Simulation summary

[HSE06 hybrid DFT] RaCuB2O5 (C2), Cr incorporated on the Cu sublattice (Cr_Cu), 1/6 substitution (remark: doubtful): calculated largest energy gap near the Fermi level = 2.480 eV
[LAK] demicheleite-(I) (bismuth sulfoiodide), neutral S self-interstitial (S_i), 24 atoms/cell: calculated largest energy gap near the Fermi level = 1.740 eV, calculated E_gap (HOMO-LUMO) = 1.740 eV [lab value: undoped BiSI (Pnma): band gap = 1.63 eV (band-edge photoluminescence peak at room temperature)]